Simulation summary

tetragonal YPbPS (space group P4/mmm, tetragonal), biaxially strained by -1.5% in the (001) plane by MACE-MPA-0 (machine-learned potential) (remark: without LO-TO splitting) => highest Γ-point phonon frequency 197 1/cm
w-indium(III) nitride by PBEsol (remark: without LO-TO splitting) => highest Γ-point phonon frequency 560 1/cm [measured: InN (F-43m): highest zone-centre phonon = 457 cm⁻¹ (film, Raman scattering)]
tetragonal SnGeSi14 (space group P-42m, tetragonal) by GFN1-xTB (tight binding) (remark: without LO-TO splitting) => highest Γ-point phonon frequency 461 1/cm
ThO2 (space group Fm-3m) by r2SCAN (remark: without LO-TO splitting) => highest Γ-point phonon frequency 451 1/cm [measured: highest zone-centre phonon = 465.7 cm⁻¹ (Raman)]